At the hybrid DFT (HSE06) level, Sr3Ca3As4P2 (space group P-62m, #189) shows a calculated band gap of 0.73 eV.

At the r²SCAN+U level, orthorhombic Sr2VO4 shows a shear modulus of 40.4 GPa, a Young's modulus of 103 GPa, a Poisson ratio of 0.28, a density of 4.67 g/cm³, a hydrostatic bulk modulus of 75.0 GPa and a universal anisotropy index of 0.25. Experimentally, Sr2VO4 (I4/mmm) has a bulk modulus of 135 GPa (powder, Vinet fit).

According to r²SCAN+U, Li4CoRuO6 (space group C2, #5) has an energy above hull of 6 meV/atom and a density of 4.63 g/cm³.

According to DFT (r2SCAN), Sr2NiCu3 (space group Fmmm) has a mean Bader basin volume (Sr) of 19.5 Å³, a mean Bader basin volume (Ni) of 22.5 Å³ and a mean Bader basin volume (Cu) of 22.3 Å³.

According to DFT (r2SCAN), TaNb6Ga (space group Pm-3, #200) has a unscreened plasma energy of free electrons of 3.05 eV, a lowest plasmon of 20.54 eV, a plasmonic quality −ε1/ε2 at 633 nm of 0.18, a sunlight absorbed by an opaque piece of 33 %, a daylight through a 10 nm film of 16 % and a mean interband ε2 from 800 to 2500 nm of 78.

At the DFT (r2SCAN) level, NiAs-type TiSb shows a calculated band gap with spin-orbit coupling of 0.00 eV.

At the r²SCAN+rVV10 shifted to the HSE06 gap level, BaMgSbF (space group P4/nmm, #129) shows a refractive index at 589 nm (across c) of 3.00 and a refractive index at 589 nm (along c) of 2.82.

At the DFT (r2SCAN) level, Eu4Ge3Si (space group Pmm2) shows an electrons per atom (filled shells, Ge 4p) of 2.8, a band centre from the Fermi level (filled shells, Ge 4p) of -2.33 eV, an electrons per atom (filled shells, Si 3p) of 2.8 and a band centre from the Fermi level (filled shells, Si 3p) of -2.31 eV.